Simulation summary

With vdW-DF-cx, we obtain for C15 HfZn2 a magnetic moment per atom of 0.22 μB per atom.

Calculations on honeycomb sodium iridate with HSE (remark: without LO-TO splitting) yield a highest-frequency Γ mode without LO–TO splitting of 591 cm⁻¹.

With B3LYP, we obtain for cubic perovskite cesium tin chloride a V/N of 37.0 Å3/atom. Experimentally, CsSnCl3 (Pm-3m) has a volume of 33.35 Å³/atom (diffraction).

Calculations on chalcostibite copper antimony disulfide with AM05 (remark: without LO-TO splitting) yield a highest-frequency Γ mode without LO–TO splitting of 338 cm⁻¹. Measurements on CuSbS2 (chalcostibite, Pnma) find a highest zone-centre phonon of 335 cm⁻¹ (film, Raman).

Calculations on chalcopyrite cadmium silicon phosphide with vdW-DF-cx yield a bulk modulus B_0 of 81 GPa. Experimentally, it has a bulk modulus of 97 GPa (chalcopyrite).

Calculations on ottemannite tin sesquisulfide (Pnma) with RPBE (remark: it relaxed far from the starting structure) yield a cell parameter a of 10.603 angstrom, a lattice parameter b of 3.792 angstrom and a c-axis length of 18.215 angstrom. Experimentally, it has a = 8.878, b = 3.751, c = 14.02 Å (diffraction, on the paper's own axes).

With GGA-PBE, we obtain for 3R-copper aluminum oxide an ε_s of 9.7. In experiments on it, the static permittivity is 5.5 (single crystal, along c, polarized infrared reflectance).

Calculations on BiSbTeSe2 (R3m) (geometry from r2SCAN plus rVV10 nonlocal correlation) with r²SCAN (remark: of the electrons alone, at long wavelengths) yield a refractive index (RI) of 4.59 and a birefringence δ of 1.13.

With r²SCAN0, we obtain for GdAlO3 perovskite (Pnma) a bulk modulus B_0 of 214 GPa. In experiments on it, the bulk modulus is 203 GPa (perovskite, adiabatic aggregate value).

Calculations on GdRu2 (P63/mmc) with PET-OMat (a learned potential that was trained on PBE), at its own relaxed structure and not DFT's yield a formation enthalpy of -0.23 eV/atom. In experiments on GdRu2 (P63/mmc), the formation enthalpy is -65.1 kJ/mol (powder, direct synthesis calorimetry).

Calculations on hafnium nickel tin half-Heusler with LDA yield a cell parameter a of 5.983 angstrom. Measurements on it find a = 6.08 Å (half-Heusler, synchrotron powder XRD).

With r²SCAN0, we obtain for Cr2GeC MAX phase (P63/mmc) a bulk modulus B_0 of 172 GPa. When it is measured, the bulk modulus is 169 GPa (anvil cell compression).

With PBE0, we obtain for Li2PbGeS4 (I-42m) a calculated band gap of 3.72 eV. As measured, it has a band gap of 2.41 eV (tetragonal).

With MS2, we obtain for TbIG (terbium iron garnet) (remark: 4f moments left out) a magnetic moment per atom of 0.25 μB per atom. As measured, it has a saturation moment per atom of 0.91 μB (garnet).

Calculations on SiI4 (silicon tetraiodide) (Pa-3) with B3LYP (remark: it relaxed far from the starting structure) yield a V/N of 200.0 Å3/atom. Experimentally, SiI4 (Pa-3) has a volume of 42.98 Å³/atom (diffraction).

Calculations on tetragonal potassium bifluoride with SCAN yield a calculated band gap of 7.99 eV.

With LAK, we obtain for ZnBr2 (zinc bromide) (I41/acd) a V/N of 30.0 Å3/atom. In the lab, ZnBr2 (I41/acd) shows a volume of 29.42 Å³/atom (diffraction).

With HISS, we obtain for Ni3TeO6 (nickel orthotellurate) (R3) (using the r2SCAN+U-optimized structure) a calculated smallest direct gap of 4.48 eV. In experiments on Ni3TeO6 (R3), the band gap is 2.6 eV (single crystal, optical transmittance).

Calculations on wurtzite cadmium sulfide (geometry from r2SCAN plus rVV10 nonlocal correlation) with HSE06, changed by as much as spin-orbit coupling changes the semilocal one yield a calculated band gap of 2.22 eV. In experiments on it, the band gap is 2.42 eV (hexagonal).

Calculations on Heusler Ni2MnIn with r²SCAN+D4 yield a magnetic moment per atom of 1.20 μB per atom. When Ni2MnIn (Fm-3m) is measured, the saturation moment per atom is 1.1 μB.

Calculations on Ce7Ni3 (P63mc) with revPBE yield a bulk modulus B_0 of 40 GPa. In experiments on Ce7Ni3 (P63mc), the bulk modulus is 24.6 GPa (at room temperature, by x-ray diffraction under pressure, on a powder).

With HSEsol, we obtain for B31 nickel monosilicide a V/N of 11.5 Å3/atom. Experiment gives it a volume of 12.09 Å³/atom (diffraction).

With vdW-DF3-opt2, we obtain for demicheleite-(Cl) (bismuth sulfochloride) a formation enthalpy of -0.78 eV/atom. Experiment gives it a formation enthalpy of -207.5 kJ/mol (powder, 298 K, decomposition pressure measurements).

With PBE0, we obtain for Sr2CuO2Br2 (I4/mmm) a cell parameter a of 3.973 angstrom and a c-axis length of 18.898 angstrom. Measurements on Sr2CuO2Br2 (I4/mmm) find a = 3.991, c = 17.136 Å (single crystal, single-crystal X-ray diffraction).